With Stillinger-Weber (force field), we obtain for Hg₅ZnS₂Te₄ (P3m1) (-1% uniaxial deformation along [11̄00]) a mean atomic volume of 29.5 Å³/atom.
With r2SCAN, we obtain for Ge₃SeTe₂ (P3̄m1) a mean atomic volume of 25.0 Å³/atom.
Calculations on SrAuSe₂ (C2/m) with PBEsol yield a mean atomic volume of 27.0 Å³/atom.
Calculations on Al5N2P2Bi (I-4m2) with PET-OMat-S (machine-learned potential) yield a mean atomic volume of 17.8 Å³/atom.
With r2SCAN, we obtain for YScSb (P4/nmm) a mean atomic volume of 25.7 Å³/atom.
Calculations on MgYRh₂Si₂ (P3̄m1) with HSE06 yield a mean atomic volume of 16.7 Å³/atom.
With LDA, we obtain for YScN2 (C2/m) a mean atomic volume of 12.5 Å³/atom.
With HSE06, we obtain for Ca₂YTe₃ (P3̄m1) a mean atomic volume of 30.9 Å³/atom.
Experimentally, C2H7ClN4O4S (P-1) has a volume of 11.04 Å³/atom (295 K, diffraction). With rVV10, we obtain for C2H7ClN4O4S (P-1) a mean atomic volume of 10.4 Å³/atom.
With r2SCAN, we obtain for Y₆Ir₄AgAu (I4/mmm) a mean atomic volume of 21.1 Å³/atom.
With r2SCAN, we obtain for Mg₄RhAu (Cmmm) a mean atomic volume of 17.7 Å³/atom.
Calculations on Ba₆MgCu (I4/mmm) with r2SCAN yield a mean atomic volume of 50.5 Å³/atom.
With PBEsol, we obtain for MnPd₂ (C2/m) a mean atomic volume of 14.2 Å³/atom.
With PBEsol+D3, we obtain for KGaGeO₄ (I4̄) a mean atomic volume of 15.9 Å³/atom.
With r2SCAN, we obtain for Nb3Co2PtSi3 (P3m1) a mean atomic volume of 15.9 Å³/atom.
With LDA, we obtain for XeBr₂ (I4/mmm) a mean atomic volume of 39.0 Å³/atom.
With r2SCAN+rVV10, we obtain for Pb₂SiC (R3m) (under 1.5 GPa) a mean atomic volume of 20.9 Å³/atom.
With r2SCAN+D3(BJ), we obtain for Zr₂TiS₂Se₄ (P3m1) (biaxially strained by +1% in the (0001) plane) a mean atomic volume of 23.8 Å³/atom.
Calculations on Y₅Rh₂O₁₂ (C2/m) (under 4 GPa) with r2SCAN yield a mean atomic volume of 12.8 Å³/atom.
Calculations on Pb₄Sn₃S₇ (Imm2) with r2SCAN yield a mean atomic volume of 25.8 Å³/atom.
With SevenNet-l3i5 (machine-learned potential), we obtain for Fe₃Ir₂PdNi₆ (Pmm2) (biaxially strained by +1.2% in the (001) plane) a mean atomic volume of 12.3 Å³/atom.
With r2SCAN, we obtain for Nb₅Mn (P4/mmm) (+1% uniaxial deformation along [100]) a mean atomic volume of 16.8 Å³/atom.
Experimentally, Sn (I41/amd) has a volume of 27.05 Å³/atom (diffraction). With r2SCAN, we obtain for Sn (Pm3̄m) a mean atomic volume of 28.6 Å³/atom.
With r2SCAN+D3(BJ)+SOC, we obtain for Au₅Zn₃ (P4/mmm) a mean atomic volume of 15.7 Å³/atom.
With SevenNet-0 (machine-learned potential), we obtain for Ga₄Al₂PSb₅ (R3) a mean atomic volume of 28.6 Å³/atom.
Calculations on chalcopyrite ZnSnSb₂ (-1.5% uniaxial deformation along [100]) with PBEsol yield a mean atomic volume of 30.9 Å³/atom.
With r2SCAN, we obtain for KYbO2 (R-3m) a mean atomic volume of 15.2 Å³/atom.
Experimentally, C6Al2Cl10N2S4 (P-1) at ambient pressure has a volume of 22.63 Å³/atom (293 K, diffraction). Calculations on C₆Al₂Cl₁₀N₂S₄ (P1̄) (under 0.5 GPa) with rVV10 yield a mean atomic volume of 21.0 Å³/atom.
Measurements on SnO2 (P42/mnm) find a volume of 11.92 Å³/atom (diffraction). With LDA+U, we obtain for fluorite-type SnO₂ (Fm3̄m) a mean atomic volume of 10.6 Å³/atom.
Calculations on Fe₅Sn (Cmmm) with PET-OMat-S (machine-learned potential) yield a mean atomic volume of 13.1 Å³/atom.
Calculations on AgCu₂In₅ (Cm) with r2SCAN yield a mean atomic volume of 20.6 Å³/atom.
With r2SCAN+D4+SOC, we obtain for Hg₈SeTe₇ (Pmm2) a mean atomic volume of 33.9 Å³/atom.